DFT results

Hg5SSeTe3 (space group R3m), +1% uniaxial strain along [0001]
functional: Stillinger-Weber (force field)
atomic volume: 31 Å³/atom

orthorhombic KTe (space group #55), -0.8% (001) biaxial strain
functional: r2SCAN+D3(BJ)
atomic volume: 34 Å³/atom
experimental value: unstrained KTe (P63/mmc): volume 42.70 Å³/atom (diffraction)

cubic CaCl₂ (space group #225)
functional: PET-OMat-S (machine-learned potential)
atomic volume: 26 Å³/atom
experimental value: CaCl2 (Pnnm): volume 28.09 Å³/atom (diffraction)

orthorhombic Sc₂GaN₃ (space group #71), -1.2% (001) biaxial strain
functional: GGA-PBEsol
atomic volume: 10 Å³/atom

rhombohedral Na₅Sn₂ (space group #166)
functional: optB86b-vdW
atomic volume: 27 Å³/atom

Ga3AlP3N (space group Pmm2)
functional: GGA-PBEsol
atomic volume: 17 Å³/atom

LaYCu2In6 (space group Amm2)
functional: GGA-PBEsol
atomic volume: 23 Å³/atom

tetragonal BeTe (space group #136), uniaxial strain ∥ [110]: -1%
functional: GGA-PBEsol
atomic volume: 23 Å³/atom

Heusler TiCu₂Al, uniaxial strain ∥ [110]: -3%
functional: EAM (force field)
atomic volume: 15 Å³/atom
experimental value: unstrained TiCu2Al (Fm-3m): volume 13.66 Å³/atom (diffraction)

Lu2InSe (space group R-3m)
functional: r2SCAN meta-GGA
atomic volume: 25 Å³/atom

tetragonal ScZr₂HgN (space group #123)
functional: r2SCAN+D3(BJ)+SOC
atomic volume: 17 Å³/atom

BaMgSi3 (space group I-4m2)
functional: r2SCAN+rVV10
atomic volume: 22 Å³/atom